Simulation summary

Calculations on neutral antisite Ti on the As sublattice in Ti6AuAs2 (space group #157) (27-atom simulation cell, with respect to the elemental phases) with DFT-PBEsol yield a formation energy of 3.66 eV. With DFT-HSE06, we obtain for the (100) surface of IrPt3 (space group P4/nmm) (4.1 Å film) (remark: doubtful: it includes the strain energy of another functional's geometry) a surface energy of 2.36 J/m². Calculations on a neutral vacant Pt site in PtNiCu2 (space group #123) (calculated in a cell of 32 atoms) with optPBE-vdW yield a density of states within about 0.4 eV of the Fermi level of 1.280 states/eV per atom, a net spin moment of the cell of 0.001 μB and a largest spin moment on one atom of 0.000 μB. Calculations on HfZrGa2 (space group #109) with DFT-PBEsol yield a bulk modulus of 129 GPa. With DFT-HSE06, we obtain for the (0 1 0) surface of Cs2AgVS4 (space group #70) (7.0 Å thick layer) a surface energy of 0.17 J/m². Calculations on a neutral vacant In site (site 4 of 6) in In6P3AsSb2 (space group #6) (24-atom simulation cell, with respect to the elemental phases) with MACE-MPA-0+D3(BJ) (machine-learned potential) yield a formation energy of 1.94 eV. With r2SCAN+SOC, we obtain for a Pt-for-Pd substitution (13-fold site) in Pd3B (space group #62) (substituted fraction x = 1/24) a density of states within about 0.4 eV of the Fermi level of 0.360 states/eV per atom. With r2SCAN+SOC, we obtain for the (1 1 0) surface of ScTi2Ru3 (space group #123) (8.7 Å thick layer) a surface energy of 2.56 J/m². With r2SCAN+rVV10, we obtain for an I-for-Te substitution (6-fold site) in GeAs2Te4 (space group #166) (substituted fraction x = 1/16) a lattice constant a of 4.119 Å, a lattice constant c of 40.48 Å, a mean distance from the doped site to its 6 nearest neighbours of 3.115 Å and a change in volume per atom of 2.023 %. Calculations on Rb2AgNbS4 (space group #70) with PET-OMat-S (machine-learned potential) yield a formation energy of -1.03 eV per atom. With DFT-r2SCAN, we obtain for Sc4Ga2Ge3O15 (space group #9) an elastic Debye temperature of 563.0 K. Calculations on the (1 0 1) surface of Hf5Fe4Pd (space group #123) (9.1 Å thick layer) with DFT-HSE06 (remark: doubtful: it includes the strain energy of another functional's geometry) yield a surface energy of 2.82 J/m². Calculations on the (100) surface of perovskite YGaO3 (space group Pnma) (5.5 Å film) with DFT-HSE06 yield an electron affinity of 2.51 eV. Calculations on an O-for-F substitution in SrCuF4 (space group #140) (substituted fraction x = 1/16) with DFT-PBEsol (remark: doubtful) yield a substitution energy of 2.91 eV. With HISS, we obtain for the (0 1 0) surface of Co2P2O7 (dicobalt diphosphate) (space group #14) (4.8 Å thick layer) (remark: not the ground state) an electron affinity of 3.12 eV. Calculations on rock-salt lithium iodide with evGW0@r2SCAN yield a calculated band gap of 6.38 eV. Experimentally, it has a band gap of 6.4 eV. With DFT-HSE06, we obtain for Ir substituting for Pt (4-fold site) in Y2FePt3Ge4 (space group P-4m2) (1 in 12) a density of states within about 0.4 eV of the Fermi level of 0.332 states/eV per atom. With SG4, we obtain for a neutral vacant Hf site (site 1 of 2) in Hf4MoC3N2 (space group #166) (30-atom simulation cell, with respect to the elemental phases) (remark: doubtful: it includes the strain energy of another functional's geometry) a formation energy of 6.08 eV. With HISS, we obtain for Zr substituting for Sr in SrPdAgSi2 (space group I-4m2) (1 in 5) a density of states within about 0.4 eV of the Fermi level of 0.293 states/eV per atom. Calculations on the (0 0 1) surface of PdNi4Cu4 (space group #139) (5.3 Å thick layer) with PBEsol+DMFT yield a calculated band gap of 0.00 eV. With TPSS, we obtain for Pt2BiSbAs2 (space group #4) (remark: doubtful: it includes the strain energy of another functional's geometry) a formation energy of -0.36 eV per atom. Calculations on a Ti-for-vanadium substitution in Zr3VN4 (space group #166) (substituted fraction x = 1/4) with DFT-r2SCAN (remark: doubtful: the cells may be in different spin or electronic states, so their differences needn't come from the stated change) yield a substitution energy of -2.88 eV. Calculations on the (100) surface of Mo2RhNi (space group I4/mmm) (7.5 Å film) with DFT-r2SCAN yield a mean distance to the nearest neighbour of 2.551 Å, a distance between the film's outermost nuclei of 5.516 Å and a shortest distance between two atoms of 2.535 Å. With DFT-r2SCAN, we obtain for a Ge-for-Ga substitution (next to 1 As and 3 Sb) in In5Ga2As3Sb4 (space group #8) (substituted fraction x = 1/6) (remark: doubtful) a substitution energy of 0.98 eV.